First-principles data

tetragonal titanium aluminum germanide (Ti<sub>4</sub>AlGe) [I422, tetragonal] by PBEsol → mean density of states in a window of roughly ±0.2 eV centred on E<sub>F</sub> 0.809 states/eV per atom, modulus of rigidity (Hill average) 69.25 GPa, Young's modulus E in the Hill approximation 175.7 GPa, elastic constant C<sub>11</sub> 175.4 GPa, elastic constant C<sub>12</sub> 108.0 GPa, elastic constant C<sub>13</sub> 79.27 GPa
rhombohedral intermetallic Sr<sub>2</sub>AuAl [R3m, rhombohedral], on the lattice of Sr2PdAl by r2SCAN+D3(BJ)-ATM+SOC → mean density of states in a window of roughly ±0.2 eV centred on E<sub>F</sub> 0.826 states/eV per atom, average Fermi velocity 3.543 10⁵ m/s
LaCuO [P4/nmm] by HISS → mean density of states in a window of roughly ±0.2 eV centred on E<sub>F</sub> 0.181 states/eV per atom
Sr2CuAl [R3m] by r2SCAN+rVV10 → mean density of states in a window of roughly ±0.2 eV centred on E<sub>F</sub> 0.867 states/eV per atom, average Fermi velocity 3.467 10⁵ m/s
cubic intermetallic MnRh [Pm-3m, cubic] by r²SCAN → mean density of states in a window of roughly ±0.2 eV centred on E<sub>F</sub> 0.817 states/eV per atom, average Fermi velocity 4.076 10⁵ m/s, electron spin polarization in an energy window around E<sub>F</sub> 68.15 %, highest spin moment of any atom 3.764 Bohr magnetons [experiment: MnRh (tetragonal CuAu (L1_0) type, P4/mmm): ordered moment = 2.3 μB (for Mn, 77 K, neutron diffraction)]
tetragonal intermetallic Ti<sub>2</sub>W [I4/mmm, tetragonal], +3% biaxial strain in the (001) plane, other dimensions held by LDA → mean density of states in a window of roughly ±0.2 eV centred on E<sub>F</sub> 1.802 states/eV per atom, average Fermi velocity 2.388 10⁵ m/s
Ni3Sn [P63/mmc] by WC → mean density of states in a window of roughly ±0.2 eV centred on E<sub>F</sub> 0.607 states/eV per atom
L12 TiPd<sub>3</sub>, +1.5% biaxial strain in the (111) plane, other dimensions held by r²SCAN (remark: doubtful: the average over energy may be far from the value at the Fermi level itself, and can even change the other way) → mean density of states in a window of roughly ±0.2 eV centred on E<sub>F</sub> 0.558 states/eV per atom
rhombohedral magnesium boride (Mg<sub>2</sub>B) [R-3m, rhombohedral] by r²SCAN → mean density of states in a window of roughly ±0.2 eV centred on E<sub>F</sub> 0.294 states/eV per atom, direction-averaged Drude plasma frequency 5.894 eV, free-carrier plasma energy in the ab plane 6.236 eV, Drude plasma energy ħω_p along the c axis 5.144 eV, direction-averaged resistivity scaling figure of merit (ρ<sub>0λ</sub>) 13.65 10⁻¹⁶ Ω m², ρ<sub>0λ</sub> within the basal plane 12.64 10⁻¹⁶ Ω m²
Hf2CuGa [Amm2] by HSE06 → mean density of states in a window of roughly ±0.2 eV centred on E<sub>F</sub> 0.610 states/eV per atom, average Fermi velocity 4.671 10⁵ m/s
MnCo2Ge [Fm-3m], +1.6% uniaxial strain along [111] by PBEsol → mean density of states in a window of roughly ±0.2 eV centred on E<sub>F</sub> 0.320 states/eV per atom, average Fermi velocity 5.060 10⁵ m/s, electron spin polarization in an energy window around E<sub>F</sub> 96.97 %, highest spin moment of any atom 2.995 Bohr magnetons, ΔE vs. the undeformed cell 3.044 meV/atom, tension-positive uniaxial stress 5.260 GPa [experiment: unstrained MnCo2Ge (Fm-3m): ordered moment = 3.25 μB (for Mn, XMCD)]
rhombohedral intermetallic BaCu<sub>2</sub>Al [R-3m, rhombohedral], +0.75% uniaxial strain along [0001] by PBEsol → mean density of states in a window of roughly ±0.2 eV centred on E<sub>F</sub> 0.521 states/eV per atom, average Fermi velocity 5.619 10⁵ m/s, ΔE vs. the undeformed cell 0.232 meV/atom, tension-positive uniaxial stress 0.542 GPa
Sc3IrRh2Ga3 [P-62m] by MS2 (remark: doubtful) → mean density of states in a window of roughly ±0.2 eV centred on E<sub>F</sub> 0.590 states/eV per atom
cubic intermetallic Ta<sub>3</sub>In [Pm-3n, cubic] by PBEsol → mean density of states in a window of roughly ±0.2 eV centred on E<sub>F</sub> 1.469 states/eV per atom, relative total energy (P4/mmm phase taken as zero) 81.30 meV/atom
monoclinic intermetallic VAl [Cm, monoclinic] by LDA → mean density of states in a window of roughly ±0.2 eV centred on E<sub>F</sub> 0.777 states/eV per atom
trigonal yttrium iridium cobalt oxide (YIrCoO<sub>6</sub>) [P312, trigonal] by LDA (remark: not the ground state) → mean density of states in a window of roughly ±0.2 eV centred on E<sub>F</sub> 0.646 states/eV per atom, electron spin polarization in an energy window around E<sub>F</sub> -4.26 %, highest spin moment of any atom 0.914 Bohr magnetons
cubic iridium silicide (Ir<sub>2</sub>Si) [Fm-3m, cubic] by r²SCAN → mean density of states in a window of roughly ±0.2 eV centred on E<sub>F</sub> 0.780 states/eV per atom, average Fermi velocity 6.814 10⁵ m/s
cubic intermetallic IrCuAl<sub>2</sub> [Fm-3m, cubic] by optB88-vdW → mean density of states in a window of roughly ±0.2 eV centred on E<sub>F</sub> 0.361 states/eV per atom, average Fermi velocity 8.281 10⁵ m/s
FeTaF6 [Fm-3m] by LDA+U → mean density of states in a window of roughly ±0.2 eV centred on E<sub>F</sub> 0.594 states/eV per atom, electron spin polarization in an energy window around E<sub>F</sub> -99.97 %, highest spin moment of any atom 3.614 Bohr magnetons
Mg3Ru2Ag [P4/mmm] by HSE06 → mean density of states in a window of roughly ±0.2 eV centred on E<sub>F</sub> 0.246 states/eV per atom, electron spin polarization in an energy window around E<sub>F</sub> -1.52 %, highest spin moment of any atom 1.029 Bohr magnetons
trigonal scandium germanide (Sc<sub>2</sub>Ge) [P-3m1, trigonal] by rVV10 → mean density of states in a window of roughly ±0.2 eV centred on E<sub>F</sub> 1.443 states/eV per atom, average Fermi velocity 1.871 10⁵ m/s, elastic constant C<sub>11</sub> 59.75 GPa, elastic constant C<sub>12</sub> 25.75 GPa, elastic constant C<sub>13</sub> 34.92 GPa, elastic constant C<sub>33</sub> 50.33 GPa
orthorhombic Ga<sub>2</sub>NSb [Pmc2<sub>1</sub>, orthorhombic] by WC → mean density of states in a window of roughly ±0.2 eV centred on E<sub>F</sub> 0.201 states/eV per atom
Hf3Si [Pm-3m], on the lattice of Ti3Si by MS-B86bl → mean density of states in a window of roughly ±0.2 eV centred on E<sub>F</sub> 0.812 states/eV per atom, average Fermi velocity 4.591 10⁵ m/s
cubic intermetallic AuMgCuZn [F-43m, cubic] by MS2 → mean density of states in a window of roughly ±0.2 eV centred on E<sub>F</sub> 0.258 states/eV per atom, average Fermi velocity 12.74 10⁵ m/s